Calculated properties

formula, symmetry, case, functional, remark, result, lab value
orthorhombic In5PAs3Sb, Imm2, -, DFT (r2SCAN), -, "softest optical mode frequency at q = 0 (negative if unstable) 38.17 1/cm; average κ_L at room temperature 12.95 W/m·K; isotopically pure lattice thermal conductivity κ_pure at room temperature, averaged over x, y and z 12.98 W/m·K", -
orthorhombic Co4Pt, Immm, -, GAM, -, formation energy -0.02 eV per atom, -
orthorhombic SrTiSi2O7, Cmcm, -, evGW0@r2SCAN, -, computed band gap 7.60 eV, -
double perovskite strontium aluminum tantalate, -, +2% biaxial strain in the (110) plane, DFT (PBEsol), -, static dielectric constant ε_0 31.3, "unstrained Sr(Al0.5Ta0.5)O3 (cubic, Fm-3m): static permittivity 11.78 (ordered)"
Fe6ZnGe, P4/mmm, "+1.6% biaxial strain in the (001) plane, other dimensions held", DFT (r2SCAN), without LO-TO splitting, highest phonon wavenumber at q = 0 (without LO–TO splitting) 292 1/cm, -
tetragonal SbNbO4, I4_1/a, -, DFT (PBEsol), -, mean atomic volume 12.5 Å3/atom, SbNbO4 (Pna21): volume 13.47 Å³/atom (diffraction)
trigonal NbMoS3Se, P3m1, -0.75% uniaxial strain along [11-20], HSE06+D3(BJ), -, computed band gap 0.00 eV, -
Sn3S2Se4, P-3m1, -, rVV10, -, softest optical mode frequency at q = 0 (negative if unstable) 20.69 1/cm, -
tetragonal CaAl2Se4, I422, -, HLE17, -, electron band mass 0.51 m_e, -
cubic K2CdF6, Fm-3m, -, DFT-LDA, -, "speed of sound (longitudinal, polycrystalline) 3.592 km s⁻¹; transverse elastic wave velocity in the polycrystal 1.436 km s⁻¹; θ_D from the mean sound velocity 201.7 K", -
tetragonal Cs2NaNbSe4, I-42m, -, SCAN, -, mean atomic volume 35.1 Å3/atom, -
rhombohedral In3GaP4, R3m, -, DFT (PBEsol), without LO-TO splitting, highest phonon wavenumber at q = 0 (without LO–TO splitting) 357 1/cm, -
orthorhombic GeSi3O8, Cmmm, -, DFT (r2SCAN), -, "softest optical mode frequency at q = 0 (negative if unstable) 214.7 1/cm; average κ_L at room temperature 47.77 W/m·K; isotopically pure lattice thermal conductivity κ_pure at room temperature, averaged over x, y and z 49.71 W/m·K", -
rhombohedral Cd6HgSe3Te4, R3m, -, SevenNet-l3i5+D3(BJ) (machine-learned potential), -, mean atomic volume 32.2 Å3/atom, -
orthorhombic Sc4S4TeSe, Imm2, -, DFT (r2SCAN), -, formation energy -1.71 eV per atom, -
monoclinic CuNbO3, C2/m, -3% biaxial strain in the (100) plane, DFT (PBEsol), without LO-TO splitting, highest phonon wavenumber at q = 0 (without LO–TO splitting) 867 1/cm, -